| formula | symmetry | case | functional | result | measured |
|---|---|---|---|---|---|
| CuV2O6 | P-1 | - | hybrid DFT (HSE06) | lattice parameter a 3.597 Å; b-axis length 5.067 Å; c-axis length 6.792 Å; mass per unit volume 3.671 g/cm^3; average nearest-neighbor distance ⟨d_NN⟩ 1.718 Å; shortest O–neighbor distance in the first coordination shell 1.629 Å | a = 3.543 Å (diffraction, on the paper's own axes) |
| PbGeO₃ (lead metagermanate) | Pmmn, No. 59 | - | r2SCANh | lowest photon energy hν with α ≥ 10 μm⁻¹ 4.618 eV; R(589 nm) 14.48 %; refractive index n (λ = 589 nm) 2.228; extinction coefficient k at 589 nm 0.000; refractive index n (λ = 193 nm) 2.148; extinction coefficient k at 193 nm 1.060 | PbGeO3 (phase not stated): refractive index = 2.042 (mean index) |
| C2H8IN | C2/m | - | r2SCAN+D3(BJ) | computed E_g 5.0 eV | - |
| PtCoCu₂Al₆ | P3m1, No. 156 | - | DFT-PBEsol | density of electronic states g(E) within roughly 0.2 eV on either side of the Fermi level 0.238 states/eV per atom | - |
| CuInSeS | Cc, No. 9 | - | PET-OMat-S (machine-learned potential) | cell volume per atom 23 Å³/atom | - |
| ordered HgBeSe₀.₅Te₁.₅ | P3m1, No. 156 | - | PET-OMat-S (machine-learned potential) | ΔE_f -0.2 eV atom⁻¹ | - |
| Ni8In | I4/mmm | spins ferromagnetic | DFT-PBEsol | computed E_g 0.0 eV | - |
| MgNiC2O6 | R-3 | - | hybrid DFT (HSE06) | largest atomic spin magnetic moment 1.751 μB | - |